Task: estimate the DFT (LDA) result for neutral antisite indium on the arsenic sublattice (In<sub>As</sub>) (next to 1 Al and 3 In) in AlGaInAs<sub>3</sub> in No. 156 (24-atom supercell, elemental reference states) (remark: doubtful: it includes the strain energy of another functional's geometry).
Answer: defect formation energy 1.73 eV

Task: estimate the hybrid DFT (HSE06) result for the neutral phosphorus vacancy (V<sub>P</sub>) (next to 4 In) in ordered In<sub>0.75</sub>Al<sub>0.25</sub>P in No. 25 (calculated in a cell of 32 atoms).
Answer: calculated widest gap in the density of states around E<sub>F</sub> 0.618 eV, calculated highest occupied to lowest unoccupied eigenvalue gap 0.185 eV, net spin magnetization integrated over the cell 1 μB and largest atomic spin magnetic moment 0.067 μB
In experiments on In0.75Al0.25P (alloy, P63mc), the band gap is 2.05 eV (nanostructure, 300 K, cathodoluminescence).

Task: estimate the BLYP result for ordered Ba<sub>0.25</sub>Sr<sub>0.75</sub>F<sub>2</sub> in No. 221.
Answer: calculated widest gap in the density of states around E<sub>F</sub> 6.712 eV and calculated highest occupied to lowest unoccupied eigenvalue gap 6.712 eV

Q: What does DFT (r2SCAN) give for a 2D slab of 2H-MoTe<sub>2</sub> in No. 194 (1-layer slab)?
A: The electron band mass is 0.56 m_e.

Q: What does PET-OMat-S (machine-learned potential) give for the (100) surface of Zr4CAs4 in I4/mmm (9.3 Å film)?
A: The surface formation energy is 0.57 J m-2.

Q: What does DFT-PBE give for a (010)-oriented surface of Al<sub>3</sub>Ag<sub>2</sub>Co<sub>2</sub> in No. 8 (t<sub>film</sub> = 7.1 Å)?
A: The workfunction is 4.21 eV.

Task: estimate the DFT-PBE result for a (100)-oriented slab of ordered W<sub>0.5</sub>Mo<sub>0.5</sub>Si<sub>2</sub> (~9 Å slab cut parallel to {110} of the tetragonal parent structure, with V occupying the outermost Mo sites).
Answer: workfunction 4.20 eV

Task: estimate the MACE-MPA-0+D3(BJ) (machine-learned potential) result for In8Te2Se5S in Pm.
Answer: softest optical mode frequency at q = 0 (negative if unstable) 33.47 cm-1

Q: What does DFT-PBEsol give for zinc substituting for aluminum (Zn<sub>Al</sub>) (site 1 of 5) in Al<sub>5</sub>InN<sub>6</sub> in No. 156 (1 in every 20 substituted)?
A: The cell parameter a is 3.175 Å, the length of lattice vector c is 15.54 Å, the mean dopant–neighbour distance over the 4 closest atoms is 1.998 Å and the change in average atomic volume is 0.559 %.

Task: estimate the PBE0@PBE result for a 2D slab of 2H-SnS<sub>2</sub> in No. 164 (3 ML).
Answer: E<sub>vac</sub> − E<sub>CBM</sub> 4.82 eV
In experiments on SnS2 (P-3m1), the electron affinity is 4.24 eV.

Task: estimate the DFT-PBEsol result for a (11-20)-oriented surface of ordered NiAs<sub>0.5</sub>Sb<sub>0.5</sub> in No. 187 (t<sub>film</sub> = 7.5 Å).
Answer: surface formation energy 1.11 J m-2

Task: estimate the DFT (r2SCAN) result for a (100)-oriented surface of Pd<sub>2</sub>LaGe<sub>2</sub> in No. 139 (t<sub>film</sub> = 8.7 Å) (remark: doubtful: it includes the strain energy of another functional's geometry).
Answer: surface formation energy 1.24 J m-2

Q: What does HSE06@PBE give for the (010) surface of Zn3STe2 in Cm (12.6 Å film)?
A: The calculated band gap is 2.21 eV.

Q: What does PBEsol+D3(BJ)+SOC give for a (0001)-oriented surface of 4H-Ge (H-terminated 6.6 Å slab)?
A: The calculated band gap is 0.57 eV.

Task: estimate the DFT (LDA) result for vanadium substituting for hafnium in a sheet of HfSTe (8.33% V-doped, at an in-plane biaxial strain of +2%) (remark: doubtful).
Answer: workfunction 5.31 eV

Q: What does DFT-PBEsol give for the neutral zinc vacancy (V<sub>Zn</sub>) (site 4 of 6) in Zn<sub>3</sub>SeTe<sub>2</sub> in No. 156 (calculated in a cell of 36 atoms)?
A: The calculated widest gap in the density of states around E<sub>F</sub> is 0.464 eV and the calculated highest occupied to lowest unoccupied eigenvalue gap is 0.000 eV.

Q: What does CHGNet 0.3.0 (machine-learned potential) give for V<sub>2</sub>ScK<sub>2</sub>CsO<sub>8</sub> in No. 164?
A: The isotropic shear modulus μ (Hill approximation) is 22.78 GPa, the Hill-averaged Young's modulus is 58.33 GPa, the elastic constant C<sub>11</sub> is 94.35 GPa, the elastic constant C<sub>12</sub> is 40.51 GPa, the elastic constant C<sub>13</sub> is 25.20 GPa and the elastic constant C<sub>33</sub> is 52.02 GPa.

Task: estimate the HSE06@PBE result for a (010)-oriented surface of Hf<sub>2</sub>In<sub>2</sub>O<sub>7</sub> in No. 12 (t<sub>film</sub> = 13.5 Å).
Answer: calculated smallest direct gap 4.424 eV

Task: estimate the DFT-PBE result for a 2D slab of PtSTe.
Answer: cell parameter a 3.808 Å, average nearest-neighbor distance 2.543 Å, vertical distance between the top and bottom atoms 2.632 Å and mean separation ⟨d⟩ between tellurium and its 3 closest neighbors 2.632 Å

Q: What does DFT-PBEsol give for phosphorus substituting for oxygen (P<sub>O</sub>) in sinoite (Si<sub>2</sub>N<sub>2</sub>O) (1 in every 6 substituted)?
A: The cell parameter a is 9.152 Å, the cell length b is 5.504 Å, the length of lattice vector c is 4.860 Å, the mean dopant–neighbour distance over the 2 closest atoms is 2.188 Å and the change in average atomic volume is 1.988 %.

Task: estimate the DFT-PBEsol result for the (10-10) surface of wurtzite ZnO in P63mc (8.4 Å film).
Answer: E<sub>vac</sub> − E<sub>CBM</sub> 4.85 eV
When it is measured, the electron affinity is 4.6 eV ((10-10) face).

Q: What does DFT-PBEsol give for antimony substituting for germanium (Sb<sub>Ge</sub>) in AgKGeF<sub>6</sub> in No. 216 (1 in every 4 substituted) (remark: doubtful: it includes the strain energy of another functional's geometry)?
A: The ΔE<sub>sub</sub> is 1.51 eV.

Q: What does DFT-PBEsol give for a (10-10)-oriented surface of InGa<sub>2</sub>N<sub>3</sub> in No. 164 (t<sub>film</sub> = 8.0 Å)?
A: The average nearest-neighbor distance is 1.965 Å, the film thickness measured between the outermost atomic centers is 7.033 Å and the smallest interatomic separation is 1.901 Å.

Q: What does HSEsol give for a 2D slab of Ni<sub>2</sub>CuI<sub>6</sub> in No. 12 (2 ML) (remark: not the ground state)?
A: The calculated band gap is 0.00 eV.

Q: What does PBEsol0 give for antimony substituting for germanium (Sb<sub>Ge</sub>) in GeSi<sub>2</sub>N<sub>4</sub> in No. 9 (1 in every 4 substituted) (remark: doubtful: the moment doesn't fit the electron count, so bands are partly filled on this k-mesh)?
A: The calculated widest gap in the density of states around E<sub>F</sub> is 1.921 eV, the calculated highest occupied to lowest unoccupied eigenvalue gap is 0.000 eV, the net spin magnetization integrated over the cell is 0.750 μB and the largest atomic spin magnetic moment is 0.144 μB.

Q: What does DFT-PBE give for a (11-20)-oriented surface of ordered Ge<sub>0.25</sub>Si<sub>0.75</sub> in No. 160 (H-terminated 3.9 Å slab)?
A: The E<sub>vac</sub> − E<sub>CBM</sub> is 2.96 eV.

Task: estimate the DFT (r2SCAN) result for cesium substituting for barium (Cs<sub>Ba</sub>) in Zn<sub>2</sub>Mg<sub>2</sub>BaSi<sub>3</sub> in No. 115 (1 in every 4 substituted).
Answer: average DOS within approximately ±0.4 eV of the Fermi level 0.176 states/eV per atom

Q: What does PET-OMat-S (machine-learned potential) give for a (110)-oriented surface of Heusler AlNi<sub>2</sub>Mn (t<sub>film</sub> = 4.0 Å)?
A: The surface formation energy is 1.77 J m-2.

Q: What does MACE-MPA-0 (machine-learned potential) give for HfMgO<sub>3</sub> in No. 148?
A: The volume per atom is 11.8 A^3/atom.

Q: What does DFT-PBEsol give for Pb<sub>2</sub>Rh in No. 140?
A: The cell parameter a is 6.675 Å, the length of lattice vector c is 5.824 Å, the density ρ is 13.24 g/cc, the average nearest-neighbor distance is 2.886 Å and the smallest interatomic separation is 2.886 Å.
When Pb2Rh (I4/mcm) is measured, a = 6.65, c = 5.85 Å (CuAl2 type (C16)).

Task: estimate the DFT-PBEsol result for TiTaC in R3m.
Answer: volume per atom 13.3 A^3/atom

Q: What does LAK give for a (010)-oriented surface of HgP<sub>4</sub> in No. 14 (t<sub>film</sub> = 15.6 Å)?
A: The calculated smallest direct gap is 0.924 eV.